Calculated properties

formula  space group  case  theory  remark  result  experimental value
cubic Cu1 Ni1 Rh1 Ru1  F-43m  at the lattice parameters of CuRuCoNi  GGA-PBEsol  doubtful  density of states within about 0.2 eV of the Fermi level 0.965 states/eV per atom  -
tetragonal BST 50/50 (BaSrTi2O6)  P4/mmm  uniaxially strained by +1.5% along [001]  GGA-PBEsol  -  lattice constant a 3.927 Å; lattice constant c 7.995 Å; density 5.611 g/cm³; mean distance to the nearest neighbour 2.129 Å; shortest distance from Ba to its first shell of neighbours 2.777 Å; longest distance from Ba to its first shell of neighbours 2.851 Å  -
orthorhombic K2 Li1 S4 V1  Fddd  -1% (001) biaxial strain  LDA  -  volume 22.8 Å³/atom  -
tetragonal B2 Fe1 Re2  P4/mbm  -  LDA  -  density of states within about 0.2 eV of the Fermi level 0.752 states/eV per atom  -
monoclinic Cr1 Mo1 O6  Pm  -  HSE  -  calculated band gap 2.35 eV  -
cubic In4 P3 Sb1  P-43m  -  GGA-PBE  -  energy of formation -0.17 eV/atom  -
PbCdSSe  R3m  at 1 GPa  GGA-PBEsol  -  lattice constant a 4.057 Å; lattice constant c 19.82 Å; density 7.592 g/cm³; mean distance to the nearest neighbour 2.802 Å; shortest distance from Se to its first shell of neighbours 2.822 Å; longest distance from Se to its first shell of neighbours 2.996 Å  -
orthorhombic Ag3 Sb1  Pmmn  +1% (010) biaxial strain  GGA-PBEsol  -  longest distance from Sb to its first shell of neighbours 3.071 Å; strain normal to the (010) plane -1.073 %  -
monoclinic Al2 Bi2 Li3  C2/m  -  PET-MAD-S 1.6 (machine-learned potential)  -  volume 23.6 Å³/atom  -
Cs2LiInI6  P4/mmm  -  GGA-PBEsol  doubtful  density of states within about 0.2 eV of the Fermi level 0.153 states/eV per atom  -
tetragonal lutetium orthotantalate (LuTaO4)  P-4m2  at 10 GPa  GGA-PBE  -  volume 10.9 Å³/atom  LuTaO4 (P2/c) at ambient pressure: volume 11.92 Å³/atom (diffraction)
trigonal C2 Pt1 Rb2  P-3m1  -  LDA  -  volume 24.3 Å³/atom  volume 26.08 Å³/atom (diffraction)